First-principles data

formula	symmetry	functional	remark	cell volume per atom [Å^3/atom]	experiment
cubic CdTe	-	PET-OMAD-S+D3(BJ) (machine-learned potential)	-	33.0	volume 34.01 Å³/atom (diffraction)
InGaAl2O6	Cm	SevenNet-0+D3(BJ) (machine-learned potential)	-	10.9	-
ordered Ta0.5Nb0.5P	Pmm2, no. 25	DFT (PBE)	-	16.0	-
ordered AlAs0.2Sb0.8	Cm, no. 8	LAK	-	29.2	-
MoTi3Zr2N6	Cm, no. 8	r2SCAN meta-GGA	-	10.5	-
TaZrS4	P-3m1, no. 164	PBE+D3(BJ)	-	20.1	-
ordered YTa0.5Nb0.5O4	C222, no. 21	MACE-MPA-0+D3(BJ) (machine-learned potential)	-	15.0	-
SnSi2O6	C2	rigid-ion Morse (force field)	doubtful: it relaxed to a cell whose proportions differ from the given one's by over 8%	14.8	-